Calculated properties

Sr2MgMoO6 (I4/m) was studied in PBEsol, where its cell volume per atom equals 12.2 Å³ per atom. As measured, Sr2MgMoO6 (P-1) has a volume of 12.27 Å³/atom (diffraction).
orthorhombic ClHLi2O (Pnma) was studied in SevenNet-l3i5 (machine-learned potential), where its cell volume per atom equals 15.3 Å³ per atom.
SmRu3Si2 (P6/mmm) was studied in PBEsol, where its cell volume per atom equals 16.0 Å³ per atom.
orthorhombic AlAs2In2Sb (Imm2) ((010) plane strained biaxially by -2.4%) was studied in PBE, where its cell volume per atom equals 28.9 Å³ per atom.
Within r2SCAN, hexagonal CInNbTi (P6_3mc) is found to have a cell volume per atom of 15.3 Å³ per atom.
In3GaN2As2 (P-4m2) (+2% biaxial strain in the (100) plane) was studied in PBEsol, where its cell volume per atom equals 20.2 Å³ per atom.
Within PET-OMat-S (machine-learned potential), cubic Ca3NSb (Pm-3m) (-2% strain applied along the [110] axis) is found to have a cell volume per atom of 22.8 Å³ per atom. In the lab, unstrained Ca3NSb (Pm-3m) shows a volume of 22.87 Å³/atom (diffraction).
Within PBEsol, monoclinic GeN8Si5 (Pm) ((010) plane strained biaxially by -0.5%) is found to have a cell volume per atom of 10.7 Å³ per atom.
orthorhombic In2N5Sc2Y (Imm2) (+0.5% strain applied along the [100] axis) was studied in PBE, where its cell volume per atom equals 12.9 Å³ per atom.
tetragonal LaAgOS (lanthanum silver oxysulfide) (P4/nmm) was studied in MACE-MPA-0 (machine-learned potential), where its cell volume per atom equals 18.8 Å³ per atom. Experimentally, it has a volume of 18.74 Å³/atom (diffraction).
Within rev-vdW-DF2, trigonal Bi3GeSbTe7 (P3m1) ((0001) plane strained biaxially by -1.5%) is found to have a cell volume per atom of 32.5 Å³ per atom.
monoclinic IrPdSi2 (P2_1/m) was studied in SevenNet-l3i5 (machine-learned potential), where its cell volume per atom equals 14.9 Å³ per atom.